Simulation summary

Ag2CeN2 (space group P-3m1) (+2.4% biaxial strain in the (0001) plane) was studied in GGA-PBEsol, where its V/N equals 14.8 A^3/atom. AgCuSnTe3 (space group P21/m, #11) (uniaxial [100] strain of -0.8%) was studied in SevenNet-l3i5 (machine-learned potential), where its V/N equals 27.0 A^3/atom. Ta5VAg2 (space group P-4m2, #115) was studied in MACE-MPA-0 (machine-learned potential), where its V/N equals 17.3 A^3/atom. MoPd8 (space group I4/mmm) (-1.5% biaxial strain in the (001) plane) was studied in MEAM (force field), where its V/N equals 14.6 A^3/atom. Mn2SeTe (space group P3m1, #156) was studied in r²SCAN (remark: not the ground state), where its V/N equals 29.1 A^3/atom. ilmenite-type MgGeO3 (space group R-3) (R-3 order with 25% unlike pairs) was studied in HSE, where its V/N equals 9.7 A^3/atom. As measured, MgGeO3 (R-3) has a volume of 9.67 Å³/atom (diffraction). Within r²SCAN, AgCS3 (space group R-3c, #167) is found to have a V/N of 19.1 A^3/atom. FeCo3Au3 (space group Cm) (+1.5% uniaxial strain along [100]) was studied in GGA-PBEsol, where its V/N equals 13.6 A^3/atom. Within GGA-PBEsol, La2AgAuIn4 (space group Amm2, #38) is found to have a V/N of 24.0 A^3/atom. LiSeAsTe (space group Cm, #8) was studied in PET-OMat-S (machine-learned potential), where its V/N equals 24.8 A^3/atom. Fe3Al (space group Fm-3m) (-2.4% uniaxial strain along [111]) was studied in GGA-PBEsol, where its V/N equals 11.2 A^3/atom. In5Ga3Se8 (space group P3m1, #156) (uniaxial [11-20] strain of +2%) was studied in rev-vdW-DF2, where its V/N equals 28.4 A^3/atom. Within r²SCAN, Ag8In3Sn (space group R3m) is found to have a V/N of 20.1 A^3/atom. A15 Cr3Rh (space group Pm-3n, #223) (biaxially strained by -0.5% in the (001) plane) was studied in SevenNet-l3i5 (machine-learned potential), where its V/N equals 12.4 A^3/atom. Within TPSS, AlB4N5 (space group I-4, #82) (uniaxial [001] strain of +3%) is found to have a V/N of 6.9 A^3/atom. Within Hartree-Fock, scheelite-type calcium wolframate is found to have a V/N of 13.7 A^3/atom. In experiments on it, the volume is 13.02 Å³/atom (298 K, diffraction). Mg5BeNiS8 (space group Immm, #71) was studied in r2SCAN+rVV10, where its V/N equals 17.3 A^3/atom. Sn3Te2Se (space group R32, #155) was studied in GGA-PBEsol, where its V/N equals 29.1 A^3/atom. Within r²SCAN, Y3Cu4Ge4 (space group Immm, #71) is found to have a V/N of 17.5 A^3/atom. Ga2Te2ClBr (space group P-1, #2) (P-1 ordering, 50% unlike pairs) was studied in rVV10, where its V/N equals 32.2 A^3/atom. Ca2MgAg4Ga3 (space group P-4m2, #115) was studied in HSE, where its V/N equals 21.7 A^3/atom. Within GGA-PBEsol, In5AlN4P2 (space group P3m1, #156) (uniaxial [11-20] strain of +2%) is found to have a V/N of 17.6 A^3/atom. Within PBEsol+D3(BJ), Br (space group Cmce) is found to have a V/N of 27.8 A^3/atom. In experiments on it, the volume is 33.99 Å³/atom (250 K, diffraction). carbon bisulfide (space group Pbcn, #60) was studied in LDA, where its V/N equals 22.5 A^3/atom.